Simulation summary

In experiments on bulk TiTe2 (P-3m1), the band gap is 0 eV (metallic, no gap). When a sheet of TiTe2 [P63mc] (4 layers) is calculated with HSE06+D3(BJ), the computed bandgap is 0.00 eV.

When the point defect Vac(Ta)^0 in Ti2TaGe2 [P4/mbm] (30 atoms/cell) is calculated with DFT-PBEsol, the electronic density of states near the Fermi level (within about 0.4 eV) is 0.595 states/eV per atom.

When LaCu4P3 [P4/mmm] is calculated with OFR2, the electronic density of states near the Fermi level (within about 0.4 eV) is 0.365 states/eV per atom.

We ran MACE-MPA-0 (machine-learned potential) on MgRhCoSi [F-43m] and found that its Voigt–Reuss–Hill shear modulus is 73.13 GPa, its Young's modulus E in the Hill approximation is 192.7 GPa, its C11 is 277.3 GPa, its C12 is 125.5 GPa, its C44 is 71.35 GPa and its VRH Poisson's ratio is 0.318.